First-principles data

PNSe [I212121] by HSE06 hybrid DFT => calculated E_g (direct) 2.984 eV
rhodium zinc germanide Rh2ZnGe [P4/mmm] by DFT (PBEsol) => direction-averaged resistivity scaling figure of merit (ρ_0λ) 13.78 10⁻¹⁶ Ω m², in-plane ρ_0 × λ (⊥ c) 11.76 10⁻¹⁶ Ω m², ρλ along the c-axis 20.99 10⁻¹⁶ Ω m², ν_VRH 0.373, polycrystalline longitudinal sound velocity 5.135 km/s, isotropic aggregate V_S 2.309 km/s
rubidium gallium telluride RbGaTe2 [I4/mcm] by rVV10 => softest optical mode frequency at q = 0 (negative if unstable) 49.08 cm-1
barium lutetium sulfide Ba3Lu2S6 [I4/mmm] by r2SCAN-L => enthalpy of formation -2.29 eV atom⁻¹
beta-Y2Si2O7 [C2/m] by PET-OMAD-S (machine-learned potential) => V/N 13.0 Å³/atom [experimental value: volume = 12.92 Å³/atom (280 K, diffraction)]
CrMoSi4C6 [P3m1] by r2SCAN meta-GGA => electronic density of states near the Fermi level (within about 0.4 eV) 0.199 states/eV per atom, spin polarisation in the vicinity of the Fermi level 13.88 %, maximum atom-resolved spin moment 1.954 μB
potassium niobium ruthenium oxide K2NbRuO6 [Fm-3m] by TPSS (remark: doubtful: a missing or small moment may come from starting with too little spin, or none) => enthalpy of formation -1.86 eV atom⁻¹
barium tin oxide BaSn2O3 [C2/c], +2.25% shear strain between [001] and [010] by r2SCAN meta-GGA => strain energy per atom 0.638 meV per atom, τ_shear 0.438 GPa
GeSb2STe3 [R3m] by rVV10 => enthalpy of formation -0.18 eV atom⁻¹
tantalum niobium molybdenum phosphide Ta2Nb2MoP5 [P-6m2] by AM05 => V/N 15.1 Å³/atom
spinel zinc gallate [Fd-3m], -0.5% uniaxial strain along [111] by PET-OMat-S (machine-learned potential) => V/N 10.8 Å³/atom
Cd7Sn intermetallic [Fm-3m] by HSE06 hybrid DFT => softest optical mode frequency at q = 0 (negative if unstable) 38.64 cm-1
scandium(III) selenide (Sc2Se3) [Immm], +0.5% uniaxial strain along [010] by DFT-LDA => strain energy per atom 0.294 meV per atom, applied uniaxial stress (σ > 0 for tension) 0.810 GPa
Ir2ZnAl [P4/mmm] by r2SCAN meta-GGA => V/N 13.4 Å³/atom
magnesium oxide (MgO) [P3m1] by rigid-ion Morse (force field) => V/N 12.1 Å³/atom [experimental value: MgO (Fm-3m): volume = 9.35 Å³/atom (300 K, diffraction)]
SrRu2GeP [I4mm] by DFT-LDA => electronic density of states near the Fermi level (within about 0.2 eV) 0.451 states/eV per atom